DFT results

Q: What does r2SCAN meta-GGA give for Pt3PdGe2Si2 [Pm, no. 6] (under uniaxial strain of +0.8% in the [100] direction)?
A: The lattice constant a is 5.741 Å, the lattice constant b is 3.616 Å, the lattice constant c is 6.079 Å, the density is 11.75 g/cm³, the mean distance to the nearest neighbour is 2.437 Å and the shortest distance from Pd to its first shell of neighbours is 2.480 Å.

Q: What does DFT (PBEsol) give for Ta3NbV2N6 [P321, no. 150] (-0.8% (0001) biaxial strain)?
A: The lattice constant a is 5.061 Å, the lattice constant c is 5.636 Å, the density is 10.91 g/cm³, the mean distance to the nearest neighbour is 2.038 Å, the shortest distance from V to its first shell of neighbours is 2.089 Å and the longest distance from V to its first shell of neighbours is 2.100 Å.

Task: estimate the DFT (PBE) result for β-FeB (under uniaxial strain of +2.25% in the [010] direction).
Answer: lattice constant a 5.342 Å, lattice constant b 3.012 Å, lattice constant c 3.977 Å, density 6.919 g/cm³, mean distance to the nearest neighbour 1.968 Å and shortest distance from B to its first shell of neighbours 1.816 Å
When FeB (Pnma) is measured, a = 5.501, b = 2.948, c = 4.06 Å (powder X-ray diffraction, on the paper's own axes). When unstrained FeB (Pnma) is measured, the density is 6.75 g/cm³.

Task: estimate the DFT (PBE) result for GeSi2 [C2/c, no. 15] (-1.2% (001) biaxial strain).
Answer: lattice constant a 11.61 Å, lattice constant b 6.706 Å, lattice constant c 7.566 Å, density 3.382 g/cm³, mean distance to the nearest neighbour 2.361 Å and shortest distance from Si to its first shell of neighbours 2.338 Å

Q: What does DFT (PBEsol) give for Ni3Cu3Sn2 [Pmm2, no. 25]?
A: The lattice constant a is 4.272 Å, the lattice constant b is 5.344 Å, the lattice constant c is 4.568 Å, the density is 9.620 g/cm³, the mean distance to the nearest neighbour is 2.564 Å and the shortest distance from Ni to its first shell of neighbours is 2.532 Å.

Task: estimate the DFT (PBEsol) result for ordered Sn0.3125Ge0.3125Si0.375 [Cm, no. 8] (+0.75% (001) biaxial strain).
Answer: lattice constant a 28.19 Å, lattice constant b 4.137 Å, lattice constant c 7.175 Å, density 4.622 g/cm³, mean distance to the nearest neighbour 2.484 Å and shortest distance from Sn to its first shell of neighbours 2.563 Å

Task: estimate the DFT (PBE) result for ordered In0.5Al0.5P [P-4m2, no. 115] (+1.6% (001) biaxial strain).
Answer: lattice constant a 4.108 Å, lattice constant c 5.630 Å, density 3.561 g/cm³, mean distance to the nearest neighbour 2.456 Å, shortest distance from P to its first shell of neighbours 2.419 Å and longest distance from P to its first shell of neighbours 2.565 Å

Task: estimate the DFT (PBEsol) result for HfTa3O8 [R-3, no. 148] (at a pressure of 3 GPa).
Answer: lattice constant a 7.264 Å, lattice constant c 8.409 Å, density 11.01 g/cm³, mean distance to the nearest neighbour 2.031 Å, shortest distance from Ta to its first shell of neighbours 2.009 Å and longest distance from Ta to its first shell of neighbours 2.097 Å

Q: What does DFT (PBEsol) give for a 2D sheet of HfSTe?
A: The lattice constant a is 3.731 Å, the mean distance to the nearest neighbour is 2.635 Å, the height between the outermost atoms is 3.201 Å, the shortest distance from S to its first shell of neighbours is 2.515 Å and the longest distance from S to its first shell of neighbours is 2.515 Å.

Q: What does DFT (PBE) give for ZrSiC2 [P3m1, no. 156] (under uniaxial strain of +2% in the [1-100] direction)?
A: The lattice constant a is 3.389 Å, the lattice constant c is 11.08 Å, the density is 4.374 g/cm³, the mean distance to the nearest neighbour is 1.991 Å, the shortest distance from Si to its first shell of neighbours is 1.857 Å and the longest distance from Si to its first shell of neighbours is 2.050 Å.

Q: What does DFT (PBE) give for HfPdNi [Pnma, no. 62] (at a pressure of 10 GPa)?
A: The lattice constant a is 6.310 Å, the lattice constant b is 3.562 Å, the lattice constant c is 8.007 Å, the density is 12.68 g/cm³, the mean distance to the nearest neighbour is 2.519 Å and the mean distance from the Ni site to its 9 nearest neighbours is 2.600 Å.

Q: What does DFT (PBE) give for SmSbTe [P4/nmm]?
A: The lattice constant a is 4.389 Å, the lattice constant c is 9.436 Å, the density is 7.304 g/cm³, the mean distance to the nearest neighbour is 3.160 Å, the shortest distance from Sm to its first shell of neighbours is 3.189 Å and the longest distance from Sm to its first shell of neighbours is 3.470 Å.

Q: What does DFT (PBEsol) give for ordered In0.5Ga0.5Te [I4/mcm, no. 140] (under uniaxial strain of +0.8% in the [001] direction)?
A: The lattice constant a is 8.243 Å, the lattice constant c is 6.732 Å, the density is 6.386 g/cm³, the mean distance to the nearest neighbour is 2.837 Å, the shortest distance from In to its first shell of neighbours is 3.366 Å and the longest distance from In to its first shell of neighbours is 3.472 Å.

Q: What does r2SCAN meta-GGA give for PtCu5 [C2/m, no. 12] (under uniaxial strain of -0.5% in the [001] direction)?
A: The lattice constant a is 10.80 Å, the lattice constant b is 2.689 Å, the lattice constant c is 5.204 Å, the density is 11.61 g/cm³, the mean distance to the nearest neighbour is 2.524 Å and the shortest distance from Pt to its first shell of neighbours is 2.601 Å.

Q: What does PBE+U give for EuBi2Nb2O9 [Cmc2_1, no. 36]?
A: The lattice constant a is 25.43 Å, the lattice constant b is 5.632 Å and the lattice constant c is 5.679 Å.

Task: estimate the DFT (PBEsol) result for NaLiGa2Se4 [C222_1, no. 20] (under uniaxial strain of +1.5% in the [010] direction).
Answer: lattice constant a 9.209 Å, lattice constant b 9.794 Å, lattice constant c 9.104 Å, density 3.925 g/cm³, mean distance to the nearest neighbour 2.463 Å and shortest distance from Li to its first shell of neighbours 2.555 Å